- orthorhombic Fe1 Mn4 Ni3 (space group No. 47), +2% [010] uniaxial strain: vdW-DF2 density of states within about 0.2 eV of the Fermi energy 1.111 states/eV per atom, degree of spin polarisation around EF -7.95 %, maximum local spin moment 3.321 μ_B
- δ-AuSn, (0001) plane strained biaxially by -2%: LAK (remark: doubtful) E(ε) − E(0) 4.552 meV atom⁻¹
- monoclinic Co2 Fe1 Ni2 Pt4 (space group No. 8): DFT-r2SCAN volume 13 Å3/atom
- trigonal Ni1 Ti1 (space group No. 157), -1% [0001] uniaxial strain: PET-OMat-S (machine-learned potential) volume 14 Å3/atom; vs measured: unstrained Ni1 Ti1 (P21/m): volume 13.69 Å³/atom (diffraction)
- tetragonal Au3 Sb1 Y4 (space group No. 139), fixed Ca4Au3Sb cell: HSE12s density of states within about 0.2 eV of the Fermi energy 0.537 states/eV per atom
- cubic Nb1 Ni2 Si1 (space group No. 225): DFT-r2SCAN refractive index at 193 nm 1.805
- orthorhombic Hg2 Mg1 Te5 Zn2 (space group No. 44): AM05 CBM effective mass 0.05 m_0
- monoclinic Cu2 Ta1 Ti4 W2 (space group No. 12): MACE-MPA-0 (machine-learned potential) Voigt–Reuss–Hill shear modulus 36.81 GPa, VRH-averaged elastic modulus E 102.1 GPa, νH 0.387, isotropic aggregate VP 4.400 km s⁻¹, transverse sound velocity vt of the polycrystalline aggregate 1.892 km s⁻¹, Debye temperature ΘD from the average sound velocity 255.0 K
- rhombohedral Mg1 Pd4 Sn2 Sr1 (space group No. 166): DFT-r2SCAN density of states within about 0.2 eV of the Fermi energy 0.425 states/eV per atom
- monoclinic C7H3F2As (space group No. 11): r2SCAN+rVV10 hole effective mass mh* harmonically averaged over directions 3.133 m_0
- monoclinic C10H8I2N2Pd (space group No. 15): mBJ computed minimum direct band gap 2.046 eV
- Na2Hg2CaBi2 (space group R-3m): SCAN+rVV10 density of states within about 0.2 eV of the Fermi energy 0.321 states/eV per atom
- MnFePtNi (space group Imm2): MS-PBEl density of states within about 0.4 eV of the Fermi energy 0.948 states/eV per atom, maximum local spin moment 3.373 μ_B
- tetragonal Ag3 Al3 Co2 (space group No. 123), under an applied pressure of 5 GPa: r2SCAN+rVV10 density of states within about 0.2 eV of the Fermi energy 0.349 states/eV per atom, degree of spin polarisation around EF -15.41 %, maximum local spin moment 1.141 μ_B
- tetragonal Ni1 Pd4 Ru4 (space group No. 139), +1% [001] uniaxial strain: DFT-r2SCAN R at 589 nm 77.17 %, refractive index at 589 nm 2.661, optical extinction coefficient at a wavelength of 589 nm 5.763, refractive index at 193 nm 0.766, optical extinction coefficient at a wavelength of 193 nm 2.134
- monoclinic Ba2 Ir3 Pt1 (space group No. 12): DFT-PBEsol volume 20 Å3/atom
- orthorhombic Al4 Ba1 Ge4 Sr1 (space group No. 65), +1.5% shear, axes [100] and [001]: DFT-PBEsol (remark: doubtful) E(ε) − E(0) 0.150 meV atom⁻¹
- tetragonal Au2 Cd1 S4 Sn1 (space group No. 121): DFT-PBEsol E_f -0.2 eV per atom
- tetragonal Al1 Hf2 Nb1 O8 (space group No. 119): AM05 CBM effective mass 1.16 m_0
- Y2AlSi (space group Amm2): MS1 E_f -0.7 eV per atom
- triclinic Cl4 Ga1 Hg1 (space group No. 2), under an applied pressure of 1 GPa: B3PW91 computed energy band gap 4.2 eV
- orthorhombic In1 Lu3 Mg2 (space group No. 65): DFT-r2SCAN E_f -0.3 eV per atom
- tetragonal Co1 Ir1 Pb2 (space group No. 123): MACE-MPA-0 (machine-learned potential) bulk modulus B 98 GPa
- monoclinic Be1 Cu4 Ge2 Se6 Te2 Zn1 (space group No. 6): DFT-r2SCAN E_f -0.4 eV per atom
- tetragonal Ba2 N4 Ti1 Zr1 (space group No. 99): DFT-HSE06 computed energy band gap 2.0 eV
- Cs2RbRhO6 (space group Fm-3m), +2% biaxial strain in the (001) plane: r2SCAN-L (remark: doubtful: the average over energy may be far from the value at the Fermi level itself, and can even change the other way) density of states within about 0.2 eV of the Fermi energy 1.527 states/eV per atom
- trigonal Al3 Ga1 N3 Sb1 (space group No. 156): SCAN (remark: doubtful: it includes the strain energy of another functional's geometry) E_f -1.1 eV per atom
- rhombohedral Co1 Pt1 Si2 Ti2 (space group No. 160): DFT-r2SCAN density of states within about 0.2 eV of the Fermi energy 0.567 states/eV per atom, Voigt–Reuss–Hill shear modulus 36.31 GPa, VRH-averaged elastic modulus E 101.3 GPa, elastic constant C11 233.4 GPa, elastic constant C12 131.7 GPa, elastic constant C13 122.6 GPa
- orthorhombic C2 Er1 Fe1 (space group No. 38): PBEsol+DMFT long-time d-shell moment in the paramagnet (maximum over sites) 0.472 μ_B, maximum instantaneous local moment of a d shell 1.790 μ_B, mass enhancement m*/m 1.466
- monoclinic Mn1 Se5 Ta1 (space group No. 11), +1.5% axial strain along [010] at fixed cross-section: HSE12s (remark: not the ground state) computed energy band gap 0.0 eV
- rhombohedral Bi2 K1 O6 Ru1 (space group No. 146), (0001) plane strained biaxially by -1.2%: DFT (LDA) magnetic moment 0.1 μ_B/atom
- orthorhombic Al1 As6 Ga3 In2 (space group No. 21), (001) plane strained biaxially by +3%: DFT-PBEsol volume 25 Å3/atom